Computed values

Formula	Symmetry	Case	Theory	Remark	Result	observed
Mg2Cd2TeSe3	R3m	using the Mg2Zn2TeSe3 cell parameters	PBE0	-	calculated Eg (direct) 2.730 eV	-
magnesium zinc oxide (MgZnO2)	R3m	biaxially strained by +1.2% in the (0001) plane	PBE0	-	calculated band-gap energy 4.04 eV	Mg0.5Zn0.5O (alloy): band gap 4.5 eV (film)
magnesium cadmium tin oxide (Mg2CdSnO4)	P4mm	-	rev-vdW-DF2	-	conduction-band effective mass 0.22 mₑ	-
Ga2SeS	P3m1	+2% uniaxial strain along [1-100], other dimensions held	PBE+D3(BJ)	-	calculated Eg (direct) 0.942 eV	-
Pt8GeSi7	Cm	using the Ni8GeSi7 cell parameters	DFT (PBE)	-	calculated band-gap energy 0.00 eV	-
In4AsN3	P-43m	-	DFT-LDA	without LO-TO splitting	maximum zone-center phonon frequency (no LO-TO splitting) 477 cm^-1	-
titanium oxide (TiO2)	P3_121	-	GLLB-SC	doubtful	mh* (harmonic average over directions) 2.452 mₑ	TiO2 (anatase, I41/amd): hole mass 0.8 m_e (298 K)
Ge2C	I4/mmm	-	rev-vdW-DF2	-	mean magnitude of the group velocity on the Fermi surface 8.697 10⁵ m/s	-
Ga2Al2N3P	P3m1	-	DFT (PBEsol)	doubtful: it includes the strain energy of another functional's geometry	enthalpy of formation -0.74 eV per atom	-
chromium nitride (CrN)	P6_3/mmc	using the MoN cell parameters	vdW-DF-cx	-	electronic density of states near the Fermi level (within about 0.2 eV) 0.985 states/eV per atom; mean magnitude of the group velocity on the Fermi surface 2.906 10⁵ m/s; degree of spin polarisation around EF 7.39 %; maximum site-projected spin moment 0.303 μ_B	unstrained CrN (NaCl type): ordered moment 2.4 μB (for Cr, low temperature, neutron diffraction)
La2CoGeO6	P4/mmm	-	DFT (PBEsol)	-	enthalpy of formation -2.45 eV per atom	-
CuAu-ordered InGaSb2	-	-	PET-MAD-S 1.6 (machine-learned potential)	without LO-TO splitting	maximum zone-center phonon frequency (no LO-TO splitting) 203 cm^-1	-
indium gallium selenide (In3GaSe4)	P3m1	-	GW (G₀W₀@PBE)	-	calculated band-gap energy 0.99 eV	-
Ga2NP	P3m1	-	PBE+D3(BJ)	-	electronic density of states near the Fermi level (within about 0.2 eV) 0.086 states/eV per atom	-
SnGeO4	Pnc2	(001) in-plane biaxial strain of +3%, no out-of-plane cell relaxation	r2SCAN meta-GGA	-	strain energy 28.65 meV per atom; direction-averaged in-plane stress σip (positive for tension) 14.12 GPa	-
Ga4TeSe2S	Cm	biaxially strained by +2.4% in the (001) plane	GW (G₀W₀@PBE)	-	calculated Eg (direct) 1.296 eV	-
yttrium indium nitride (YInN2)	R-3m	-	PW91	-	volume 14.0 Å³ per atom	-
indium gallium aluminum antimonide (In2GaAlSb4)	R3m	-	SevenNet-0+D3(BJ) (machine-learned potential)	without LO-TO splitting	maximum zone-center phonon frequency (no LO-TO splitting) 283 cm^-1	-
In4P3As	R-3m	-	MACE-MPA-0 (machine-learned potential)	-	volume 21.7 Å³ per atom	-
zirconium titanium oxide (ZrTiO4)	Cmmm	biaxially strained by +0.5% in the (001) plane	DFT-LDA	-	calculated band-gap energy 2.01 eV	unstrained ZrTiO4 (alloy, Pbcn): band gap 3.65 eV (diffuse reflectance at room temperature)
Cu	-	-	DFT (PBEsol)	-	bulk modulus B0 165 GPa	bulk modulus 140 GPa (293 K, soft)
Al2SeS	R3m	-	PBE+D3(BJ)	-	calculated Eg (direct) 2.425 eV	-
CsCl-type CoGa	-	-	MACE-MPA-0 (machine-learned potential)	without LO-TO splitting	maximum zone-center phonon frequency (no LO-TO splitting) 208 cm^-1	-
magnesium manganese oxide (Mg3Mn4O7)	Immm	biaxially strained by -3.6% in the (100) plane	DFT (PBEsol)	-	volume 9.5 Å³ per atom	-
zinc copper oxide (Zn5Cu3O8)	Cm	at 1 GPa	rev-vdW-DF2	-	crystal density 5.677 g/cc; average nearest-neighbour interatomic distance 1.959 angstrom; average Cu-site bond length (4 nearest neighbors) 1.969 angstrom	-
MoSSe	P-3m1	biaxially strained by -1.5% in the (0001) plane	GFN1-xTB (tight binding)	doubtful: it relaxed to a cell whose proportions differ from the given one's by over 8%	volume 18.6 Å³ per atom	-
intermetallic Ti2GaAl	P4/mmm	biaxially strained by +2.25% in the (001) plane	r2SCAN meta-GGA	-	volume 16.1 Å³ per atom	-
Cd2Au2O5	P-3m1	-	PBE+D3	-	electronic density of states near the Fermi level (within about 0.2 eV) 0.559 states/eV per atom	-
lead hafnium tin oxide (Pb3HfSn2O9)	Cmmm	-	MACE-MPA-0 (machine-learned potential)	-	lowest zone-centre optic mode frequency (negative when imaginary) -127.0 cm^-1	-
intermetallic RuCuAl4	I422	[110] axis strained uniaxially by +1%	optB88-vdW	-	electronic density of states near the Fermi level (within about 0.2 eV) 0.516 states/eV per atom; strain energy 0.762 meV per atom; uniaxial stress (+ tensile, − compressive) 1.463 GPa	-
gallium sulfide (Ga2S3)	Cc	using the Ga2Se3 cell parameters	DFT-LDA	-	conduction-band effective mass 0.24 mₑ	-
Ti3CN2	C2/m	Immm-type ordering	DFT (PBE)	-	volume 9.8 Å³ per atom	-